Calculated properties

## titanous chloride (TiCl₃) (space group P3̄1m)
rev-vdW-DF2 results
calculated density: 2.867 g/cm3
mean nearest-neighbor separation: 2.413 Å
a: 5.949 Å
unit-cell edge length c: 5.829 Å
mean bond length between the Ti site and its 6 nearest neighbours: 2.413 Å
measured: TiCl3 (phase not stated): density 2.66 g/cm³ (298 K, printed as relative density)

## ScMg₃ (space group Pm3̄m)
DFT-PBE results
calculated density: 2.134 g/cm3
mean nearest-neighbor separation: 3.189 Å
a: 4.510 Å
mean bond length between the Mg site and its 12 nearest neighbours: 3.189 Å

## Ti2TaPd3Ge3 (space group Amm2)
DFT-PBE results
formation energy: -0.58 eV atom⁻¹

## HfVO4 (space group P21/c)
DFT-PBEsol results
calculated density: 7.399 g/cm3
mean nearest-neighbor separation: 1.937 Å
a: 5.522 Å
unit cell dimension b: 4.692 Å
unit-cell edge length c: 5.542 Å
β (conventional cell): 113.5 °

## CaMg₄Yb (space group P6̄m2)
PET-OMat-S (machine-learned potential) results
Hill shear modulus: 19.58 GPa
isotropic Young's modulus in the Voigt–Reuss–Hill (VRH) scheme: 49.47 GPa
c11: 63.41 GPa
c12: 22.75 GPa
c13: 20.02 GPa
c33: 61.15 GPa

## ScIn₂AlO₆ (space group Cm)
r²SCAN+D3(BJ) results
electron effective mass: 0.34 m0

## W₆RhPt (space group P4/mmm), +1% biaxial strain in the (001) plane
MACE-MPA-0 (machine-learned potential) results
total energy per atom referenced to zero strain: 2.051 meV per atom
average in-plane normal stress (+ tensile, − compressive): 2.037 GPa

## half-Heusler LuNiSb, +2.4% biaxial strain in the (111) plane
DFT (LDA) results
total energy per atom referenced to zero strain: 13.56 meV per atom
average in-plane normal stress (+ tensile, − compressive): 4.986 GPa

## KCsClI (space group P4/mmm), at 1 GPa
WC results
volume: 42.3 Å^3/atom

## stannic selenide (SnSe₂) (space group I4̄2d)
PBE+D3 results
volume: 31.3 Å^3/atom
measured: SnSe2 (P-3m1): volume 25.64 Å³/atom (diffraction)

## Au₂AgSn₃ (space group R3̄c)
SevenNet-0 (machine-learned potential) results
Hill shear modulus: 5.86 GPa
isotropic Young's modulus in the Voigt–Reuss–Hill (VRH) scheme: 17.10 GPa
c11: 72.30 GPa
c12: 69.37 GPa
c13: 60.72 GPa
c33: 92.60 GPa

## SnN (space group Fm3̄m)
DFT-PBEsol results
density of states within about 0.2 eV of the Fermi energy: 0.455 states/eV per atom
average v_F: 8.157 10⁵ m/s
Hill shear modulus: 51.87 GPa
isotropic Young's modulus in the Voigt–Reuss–Hill (VRH) scheme: 139.1 GPa
c11: 215.9 GPa
c12: 110.6 GPa

## TaNbO₅ (space group Pmc2₁), -1.5% uniaxial strain along [100]
DFT-PBEsol results
remark: doubtful
electron effective mass: 0.64 m0

## HfGeSi₂O₈ (space group Pm), +1.5% biaxial strain in the (010) plane
PET-OMAD-S (machine-learned potential) results
total energy per atom referenced to zero strain: 5.765 meV per atom
average in-plane normal stress (+ tensile, − compressive): 6.356 GPa

## CsLiTa2O6 (space group R3m)
DFT (r2SCAN) results
electron effective mass: 0.73 m0

## WMoSe₂Te₂ (space group P6̄m2), +0.75% biaxial strain in the (0001) plane
PET-OMat-S+D3(BJ) (machine-learned potential) results
volume: 22.2 Å^3/atom

## In4PSb3 (space group Pmm2)
DFT-PBEsol results
formation energy: -0.08 eV atom⁻¹

## Sr₂ZrPbO₆ (space group Fm3̄m)
MS2 results
calculated E_gap: 3.08 eV

## TaNb4VN6 (space group P-6), +2% uniaxial strain along [1-100]
DFT (r2SCAN) results
volume: 11.2 Å^3/atom

## ordered Cd₀.₂₅Zn₀.₇₅O (space group Amm2)
DFT-PBE results
lowest zone-centre optic mode frequency (negative when imaginary): 46.17 cm-1

## SnMo3SeTe7 (space group P3m1)
DFT-PBEsol results
density of states within about 0.4 eV of the Fermi energy: 0.262 states/eV per atom

## Ag₂SnCSiO₇ (space group P2₁/m)
DFT (r2SCAN) results
calculated smallest direct gap: 2.177 eV

## CoPtSi₄ (space group P4/mmm)
MACE-MPA-0 (machine-learned potential) results
volume: 14.6 Å^3/atom

## CaSrZr₂O₆ (space group Cmmm)
MACE-MPA-0+D3(BJ) (machine-learned potential) results
remark: without LO-TO splitting
ω_max(Γ): 749 cm-1